Calculated properties

Fe₄Mn₂CoPt intermetallic (No. 123) by PET-OMat-S (machine-learned potential) → Hill shear modulus 61.48 GPa, Young's modulus (Voigt–Reuss–Hill average) 165.8 GPa, elastic stiffness constant C11 208.1 GPa, elastic stiffness constant C12 163.2 GPa, elastic stiffness constant C13 164.7 GPa, elastic stiffness constant C33 245.8 GPa
zirconium niobium carbide (ZrNbC₂) (No. 166) by DFT-PBEsol → near-Fermi-level density of states (DOS, window half-width ≈ 0.4 eV) 0.306 states/eV per atom
α-cristobalite germanium dioxide by DFT-PBEsol → ΔEf -1.67 eV atom⁻¹; vs experiment: GeO2 (P3121): formation enthalpy = -550 kJ/mol (298 K, thermochemical tables)
copper arsenide (Cu₂As) (No. 129), (001) face, film thickness 17.8 Å by DFT-PBEsol → near-Fermi-level density of states (DOS, window half-width ≈ 0.2 eV) 0.415 states/eV per atom
WMoS₂Se₂ (No. 8) by GLLB-SC → calculated VBM–CBM gap 1.35 eV; vs experiment: WMoS2Se2 (alloy, P63/mmc): optical gap = 1.74 eV (nanostructure, UV-Vis absorbance)
gallium aluminum arsenide (GaAl₂As₃), slab model of the (010) surface, thickness ≈ 12 Å, indexed as {110} in the underlying cubic cell, P substituted for the outermost As by revPBE → calculated VBM–CBM gap 1.14 eV
low cristobalite (silica), (100) face, film thickness 5.0 Å by DFT-HSE06 → electron affinity 2.29 eV; vs experiment: SiO2 (amorphous): electron affinity = 0.9 eV (298 K)
HfSiC₂ (No. 156), (11-20) face, film thickness 8.4 Å by DFT-PBEsol → IP 3.89 eV
niobium molybdenum boride (NbMoB₄) (No. 191) by SevenNet-l3i5 (machine-learned potential) → incompressibility 292 GPa
WMo intermetallic, slab model of the (001) surface, thickness ≈ 9 Å, indexed as {110} in the underlying cubic cell, Ru substituted for the outermost Mo by DFT-r2SCAN → E_vac − EF 4.75 eV
FeCoPt intermetallic (No. 156), (11-20) face, film thickness 4.0 Å by DFT-PBEsol → E_vac − EF 4.89 eV
9R-zinc sulfide by HSE06+D3(BJ) → calculated lowest direct bandgap 3.672 eV; vs experiment: ZnS (F-43m): band gap = 3.7 eV (295 K, optical transmission)
ullmannite-type PdSbS (No. 198), lead at the antimony position (Pb_Sb), substitution level 1/8 by DFT-r2SCAN → ΔE_sub 0.05 eV
Ga3AsN2 (Cmc21), (110) surface, 10.3 Å film by HSE03 → calculated lowest direct bandgap 2.184 eV
MoSi₃C₄ (No. 156), neutral carbon vacancy (V_C) (site 3 of 4), supercell of 32 atoms by GFN1-xTB (tight binding) → near-Fermi-level density of states (DOS, window half-width ≈ 0.4 eV) 0.466 states/eV per atom
fcc Fe (Fm-3m) by DFT-PBE (remark: not the ground state) → volume 10.7 Å³/atom; vs experiment: volume = 11.89 Å³/atom (diffraction)
cadmium manganese telluride (CdMnTe₂) (No. 31), (100) face, film thickness 4.6 Å by PBE+U (remark: not the ground state) → magnetization M 1.25 Bohr magnetons per atom
In₄TeSe₂S, two-dimensional crystal by revPBE+D3(BJ) (remark: doubtful: it includes the strain energy of another functional's geometry) → mixing energy relative to isostructural In₄Se₃S and In₄Te₃S sheets 1.068 meV atom⁻¹
Nb₂Si₃C₅ (No. 44) by AM05 → near-Fermi-level density of states (DOS, window half-width ≈ 0.4 eV) 0.489 states/eV per atom
Al₂AsSb (No. 160), (11-20) face, film thickness 10.4 Å by DFT (LDA) → ⟨dNN⟩ 2.478 Å, separation of the film's two opposite outermost atomic planes 9.131 Å, separation of the closest pair of atoms 2.406 Å
Y2CuAu (Fm-3m) by DFT-PBE → near-Fermi-level density of states (DOS, window half-width ≈ 0.4 eV) 0.700 states/eV per atom, direction-averaged ωp 4.244 eV, ⟨ρλ⟩ (orientational average) 15.19 10⁻¹⁶ Ω m², enthalpy of mixing ΔH_mix from the Pm-3m end members YCu and YAu -0.406 meV atom⁻¹
Cd₂SeTe (No. 160), neutral tellurium vacancy (V_Te) (site 2 of 2), 32-atom host supercell, chemical potentials taken from the elemental phases by MACE-MPA-0+D3(BJ) (machine-learned potential) → ΔEf 2.30 eV
Nb₂RuPt intermetallic (No. 123), (110) face, film thickness 6.0 Å by DFT-r2SCAN → near-Fermi-level density of states (DOS, window half-width ≈ 0.2 eV) 0.970 states/eV per atom
titanium chromium chloride (TiCrCl₆) (No. 5) by DFT (LDA) → magnetization M 0.50 Bohr magnetons per atom
SnGeO4 (P21/c) by DFT-PBE → volume 10.2 Å³/atom
BiSbBr₆ (No. 5), two-dimensional crystal, number of layers: 1 by vdW-DF-cx → energy of cleavage 0.21 J/m^2
cesium cadmium lead fluoride (Cs₃Cd₂PbF₉) (No. 164) by DFT-PBEsol → ΔEf -2.48 eV atom⁻¹
tetragonal WSi2 (I4/mmm), (110) surface, 6.8 Å film by SevenNet-l3i5 (machine-learned potential) → surface energy σ 1.71 J/m^2
Ti₅C₂N₃ (No. 166) by PET-OMat-S (machine-learned potential) → ΔEf -1.45 eV atom⁻¹
calcium hafnium nickel carbide (CaHfNi₂C₂) (No. 115), neutral hafnium vacancy (V_Hf), 24-atom host supercell, chemical potentials taken from the elemental phases by SevenNet-l3i5 (machine-learned potential) → ΔEf 5.62 eV
CoNi2Sn2S2 (C2/m) by SevenNet-l3i5 (machine-learned potential) → transverse sound velocity vt of the polycrystalline aggregate 1.918 km s⁻¹, θD^el 252.2 K
YSc4N5 (C2/m), (100) surface, 14.1 Å film by PET-OMAD-S (machine-learned potential) → surface energy σ 2.99 J/m^2